iron [I4/mmm, no. 139], +1.2% uniaxial strain along [001] by PBE -> a-axis length 2.416 Å, cell length c 3.727 Å, density 8.526 g cm⁻³, mean nearest-neighbour distance 2.416 Å, shortest Fe–X distance (X in the first shell) 2.416 Å, longest Fe bond length in the first coordination shell 2.528 Å; vs lab value: unstrained Fe (cubic): density = 7.86 g/cm³ (293 K)
MnPtNi6 [P4/mmm], at 5 GPa by PBE -> a-axis length 3.582 Å, cell length c 7.177 Å, density 10.86 g cm⁻³, mean nearest-neighbour distance 2.507 Å, shortest Mn–X distance (X in the first shell) 2.498 Å, longest Mn bond length in the first coordination shell 2.533 Å
ZrNb2MoN4 [Cm], +2% biaxial strain in the (100) plane by r²SCAN -> a-axis length 12.51 Å, unit-cell edge length b 3.055 Å, cell length c 5.197 Å, density 7.839 g cm⁻³, mean nearest-neighbour distance 2.223 Å, shortest Zr–X distance (X in the first shell) 2.271 Å
Mo2SbS2 [P21/m], -2% biaxial strain in the (001) plane by PBEsol -> a-axis length 6.371 Å, unit-cell edge length b 3.092 Å, cell length c 9.513 Å, density 6.960 g cm⁻³, mean nearest-neighbour distance 2.430 Å, shortest S–X distance (X in the first shell) 2.332 Å; vs lab value: Mo2SbS2 (P21/m): a = 6.509, b = 3.182, c = 9.355 Å (powder X-ray diffraction, on the paper's own axes)
LiSbSe2 [Cm, no. 8], -3% biaxial strain in the (001) plane by LDA -> a-axis length 5.448 Å, unit-cell edge length b 5.446 Å, cell length c 5.756 Å, density 5.575 g cm⁻³, mean nearest-neighbour distance 2.606 Å, shortest Sb–X distance (X in the first shell) 2.535 Å
cadmium nickel oxide (CdNiO2) [R-3m, no. 166], +2.4% biaxial strain in the (0001) plane by PBE -> a-axis length 3.248 Å, cell length c 15.24 Å, density 7.266 g cm⁻³, mean nearest-neighbour distance 2.218 Å, shortest Ni–X distance (X in the first shell) 2.166 Å, longest Ni bond length in the first coordination shell 2.166 Å
BiAlSb2Te6 [R3m], +0.8% biaxial strain in the (0001) plane by r2SCAN+D3(BJ) -> a-axis length 4.258 Å, cell length c 61.22 Å, density 6.453 g cm⁻³, mean nearest-neighbour distance 2.975 Å, shortest Al–X distance (X in the first shell) 2.784 Å, longest Al bond length in the first coordination shell 3.002 Å
HfZrGe2O8 [Pmmm, no. 47], -1% biaxial strain in the (001) plane by PBE -> a-axis length 3.061 Å, unit-cell edge length b 6.601 Å, cell length c 6.740 Å, density 6.621 g cm⁻³, mean nearest-neighbour distance 1.975 Å, shortest Hf–X distance (X in the first shell) 2.038 Å
ordered Ge0.25Si0.75O2 [P3, no. 143] by PBEsol -> a-axis length 5.082 Å, cell length c 8.753 Å, density 2.416 g cm⁻³, mean nearest-neighbour distance 1.626 Å, shortest Ge–X distance (X in the first shell) 1.719 Å, longest Ge bond length in the first coordination shell 1.738 Å
hafnium vanadium niobium nitride (HfVNb2N4) [P2/m, no. 10], +0.8% biaxial strain in the (100) plane by LDA -> a-axis length 5.220 Å, unit-cell edge length b 3.083 Å, cell length c 5.368 Å, density 9.632 g cm⁻³, mean nearest-neighbour distance 2.140 Å, shortest Hf–X distance (X in the first shell) 2.162 Å
niobium cobalt telluride (NbCoTe2), two-dimensional crystal by PBEsol -> a-axis length 6.247 Å, unit-cell edge length b 7.624 Å, mean nearest-neighbour distance 2.520 Å, height difference Δz between the highest and lowest atoms 4.667 Å, shortest Co–X distance (X in the first shell) 2.451 Å, longest Co bond length in the first coordination shell 2.847 Å
lanthanum silicide (La3Si2) [P4/mbm, no. 127], -1.6% biaxial strain in the (001) plane by r²SCAN -> a-axis length 7.809 Å, cell length c 4.535 Å, density 5.679 g cm⁻³, mean nearest-neighbour distance 2.884 Å, shortest Si–X distance (X in the first shell) 2.400 Å, longest Si bond length in the first coordination shell 2.400 Å; vs lab value: unstrained La3Si2 (P4/mbm): a = 7.87, c = 4.5 Å, density = 5.633 g/cm³ (X-ray)